Simulation summary

## copper indium sulfide (P6$_{3}$/mmc, hexagonal)
DFT (PBEsol) results
theoretical energy gap: 0.94 eV
measured: CuInS2 (chalcopyrite, I-42d): band gap 1.54 eV

## Cs$_{2}$Ni$_{3}$P$_{2}$Br$_{2}$ (Fmm2, orthorhombic), at 2 GPa
TASK results
theoretical energy gap: 1.67 eV

## Tl$_{3}$SbS$_{3}$ (R3m, rhombohedral), uniaxial [11$\bar{2}$0] strain of +2.25%
HSE06@PBE results
theoretical energy gap: 1.74 eV
measured: unstrained Tl3SbS3 (R3m): band gap 1.48 eV (direct)

## scandium tantalate (P$\bar{4}$m2, tetragonal)
r2SCAN meta-GGA results
theoretical energy gap: 3.03 eV

## Rb$_{2}$PbO$_{3}$ (Cmcm, orthorhombic)
HSE06@PBE results
theoretical energy gap: 2.82 eV

## Sr$_{2}$TiRuO$_{6}$ (I4/m, tetragonal), biaxially strained by +2.4% in the (001) plane
rev-vdW-DF2 results
theoretical energy gap: 0.00 eV

## Ga$_{4}$N$_{3}$P (P$\bar{6}$m2, hexagonal)
HSE06@PBE results
theoretical energy gap: 0.92 eV

## B2 ZrRu (Pm-3m), -2.4% biaxial strain in the (001) plane
DFT (PBE) results
theoretical energy gap: 0.00 eV

## ordered Cd$_{0.2}$Zn$_{0.8}$Te (I$\bar{4}$m2, tetragonal)
HSE06 hybrid DFT results
theoretical energy gap: 1.80 eV

## HfSnS2Se2, sheet, +2% uniaxial strain in its plane, at right angles to a shortest lattice vector
HSE06 hybrid DFT results
theoretical energy gap: 0.48 eV

## hafnium silicate (Cmmm, orthorhombic)
revPBE results
theoretical energy gap: 1.81 eV
measured: HfSiO4 (amorphous): band gap 6.0 eV

## Hf3ZrS8 (Amm2)
HSE06@PBE results
theoretical energy gap: 1.67 eV

## Ga$_{2}$AlAsSb$_{2}$ (Imm2, orthorhombic), shear strain of +3% between the [001] and [100] directions
GLLB-SC results
theoretical energy gap: 0.31 eV

## zinc silicate (I4/mmm, tetragonal)
HSE06@PBE results
theoretical energy gap: 3.01 eV
measured: Zn2SiO4 (willemite, R-3): band gap 5.4 eV

## magnesite (magnesium carbonate) (R$\bar{3}$c, rhombohedral), biaxially strained by +1% in the (0001) plane
HSE06@PBE results
theoretical energy gap: 7.11 eV

## MgGeNP (P3m1, trigonal), uniaxial [11$\bar{2}$0] strain of +2%
DFT (PBEsol) results
theoretical energy gap: 1.03 eV

## Au$_{2}$AgSn (P$\bar{6}$m2, hexagonal)
MS2 results
theoretical energy gap: 0.00 eV

## W3MoO12 (I4mm), at 6 GPa
HSE06@PBE results
theoretical energy gap: 2.02 eV

## w-aluminum nitride, biaxially strained by +0.8% in the (10$\bar{1}$0) plane
GW (G0W0 from PBE) results
theoretical energy gap: 6.02 eV
measured: unstrained AlN (P63mc): band gap 6.1 eV (direct)

## epsilon-iron monosilicide (P2$_{1}$3, cubic), uniaxial [001] strain of +0.8%
HSE06 hybrid DFT results
remark: doubtful: the step to a band edge, which was taken from another method's bands, may not hold here
theoretical energy gap: 1.43 eV
measured: unstrained FeSi (B20 (ε), P213): band gap 0.05 eV

## Zr6NiTe2 (P-62m)
DFT (PBEsol) results
theoretical energy gap: 0.00 eV

## PtZnSeTe (P4/mmm), +2.4% uniaxial strain along [110]
DFT-LDA results
theoretical energy gap: 0.00 eV

## Sc$_{2}$GeSiO$_{7}$ (Cm, monoclinic)
DFT (PBEsol) results
theoretical energy gap: 4.47 eV

## delafossite copper indium oxide (R$\bar{3}$m, rhombohedral)
GW (G0W0 from PBE) results
theoretical energy gap: 1.47 eV

## CoPtCu$_{2}$ (P2/m, monoclinic), at the lattice parameters of CoPtNi$_{2}$
DFT (PBE) results
theoretical energy gap: 0.00 eV

## cubic cesium lead bromide (Pm$\bar{3}$m, cubic)
GW (G0W0 from PBE) results
theoretical energy gap: 2.73 eV

## L10 NiFe (P4/mmm, tetragonal), biaxially strained by -1.2% in the (001) plane
DFT-LDA results
theoretical energy gap: 0.00 eV

## Sc$_{6}$TeSe$_{5}$ (P3m1, trigonal)
HSE06 hybrid DFT results
theoretical energy gap: 0.00 eV

## CaSnF$_{4}$ (P4/nmm, tetragonal)
HSE06@PBE results
theoretical energy gap: 4.40 eV

## RbBiO2 (R-3m)
HSE06@PBE results
theoretical energy gap: 1.77 eV

## pyrochlore indium germanate
HSE06@PBE results
theoretical energy gap: 3.00 eV
measured: In2Ge2O7 (C2/m): band gap 4.43 eV

## ordered PbS$_{0.5}$Se$_{0.5}$ (R$\bar{3}$m, rhombohedral)
PBE0 results
theoretical energy gap: 1.31 eV
measured: PbS0.5Se0.5 (alloy, Fm-3m): band gap 0.33 eV (300 K)